DFT results

At the rev-vdW-DF2 level, the P_S defect (site 1 of 4) in TaMoS4 (space group P-3m1, no. 164) (1 in every 24 substituted) (remark: doubtful: the average over energy may be far from the value at the Fermi level itself, and can even change the other way) shows an electronic DOS in a window of about ±0.4 eV centered on the Fermi energy of 0.334 states/eV per atom. According to r2SCAN meta-GGA, the (110) surface of alpha-Sn (space group Fd-3m) (14.1 Å film, hydrogen-capped) has an electron affinity (EA) of 4.4 eV. According to DFT-LDA, a two-dimensional (2D) nanosheet of As3Sb3Se4Te5 (remark: doubtful) has an E_vac − E_VBM of 5.0 eV. At the PBE+D3(BJ) level, the neutral Al_Se defect in a sheet of Al2SeS (36 atoms per supercell, pure elements as reference) (remark: doubtful: it includes the strain energy of another functional's geometry) shows a formation energy E_f of 4.0 eV. According to PET-MAD-S 1.6 (machine-learned potential), the Sb_Ge defect (3-fold site) in GeSiCSn (space group R3m, no. 160) (1 in every 8 substituted) has an energy of substitution of 0.9 eV. At the DFT (PBE) level, an InGaMgO4(11-20) slab (space group R3m, no. 160) (thickness t = 8.5 Å) shows a surface energy γ of 1.1 J m-2. At the PBE+D3(BJ) level, a two-dimensional (2D) nanosheet of tetradymite-type Bi2Te2Se (3-layer-thick film) shows a calculated direct gap E_g,dir of 0.377 eV. In experiments on bulk Bi2Te2Se (tetradymite, rhombohedral, R-3m), the band gap is 0.26 eV (powder, 300 K, diffuse reflectance FT-IR). At the rev-vdW-DF2 level, a two-dimensional (2D) nanosheet of orthorhombic palladium disulfide (space group Pbca, no. 61) (1 layer thick) shows an enthalpy of formation of -0.3 eV atom⁻¹. At the DFT (PBE) level, Al2InGa3N6 (space group C2/m, no. 12) (remark: doubtful) shows a CBM effective mass of 0.28 m₀. At the DFT (PBE) level, Ga5AsSb4 (space group R3m, no. 160) (remark: doubtful: it includes the strain energy of another functional's geometry) shows an enthalpy of formation of -0.2 eV atom⁻¹. At the r2SCAN+rVV10 level, the Sb_Mo defect in TaMoO4 (space group P-6m2, no. 187) (1 in every 4 substituted) (remark: doubtful) shows an electronic DOS in a window of about ±0.4 eV centered on the Fermi energy of 0.444 states/eV per atom. At the revPBE level, a zirconium oxysulfide(001) slab (space group P213, no. 198) (thickness t = 11.4 Å) shows an electron affinity (EA) of 2.6 eV.